Simulation summary

SbGa2AlN4 [No. 111] by PET-MAD-S 1.6 (machine-learned potential) -> ΔH_f -0.28 eV atom⁻¹
ZrSiO4 [No. 65] by revTPSS -> computed lowest direct bandgap 1.525 eV
CdGeBi2 [P-4m2] by PBEsol -> ΔH_f 0.15 eV atom⁻¹
PtPdSi2 (platinum palladium silicide) [No. 31], -3% uniaxial strain along [010] by PET-MAD-S 1.6 (machine-learned potential) -> strain-induced change in total energy 7.492 meV per atom, applied uniaxial stress (σ > 0 for tension) -5.444 GPa
Sc2GaAlN4 (scandium gallium aluminum nitride) [No. 123] by GW (G0W0 from PBE) -> computed lowest direct bandgap 1.726 eV
SrPbTi2O6 [P4/mmm], +1% biaxial strain in the (001) plane by PBE -> computed band gap E_g 1.86 eV; vs measured: Pb0.5Sr0.5TiO3 (alloy): optical gap = 3.55 eV (film)
rock-salt SrS [No. 225], +2.4% biaxial strain in the (110) plane by PBEsol -> atomic volume 27.6 Å3/atom; vs measured: unstrained SrS (Fm-3m): volume = 27.26 Å³/atom (diffraction)
TiNbO4 (titanium niobium oxide) [No. 119] by HSE06 -> maximum local spin moment 0.502 μB
cubic TiPbO3, at 12 GPa by PBEsol -> atomic volume 11.4 Å3/atom; vs measured: TiPbO3 (P4mm) at ambient pressure: volume = 12.68 Å³/atom (298 K, diffraction)
AgCu [P4/mmm], -1.5% uniaxial strain along [001] by LDA -> density of states N(E) averaged over approximately E_F ± 0.2 eV 0.283 states/eV per atom, ⟨v_F⟩ 10.19 10⁵ m/s
rock-salt CaTe by LDA -> atomic volume 30.1 Å3/atom; vs measured: volume = 31.93 Å³/atom (diffraction)
Y3Si6N11 [No. 100], +3% biaxial strain in the (001) plane by PBEsol -> atomic volume 12.4 Å3/atom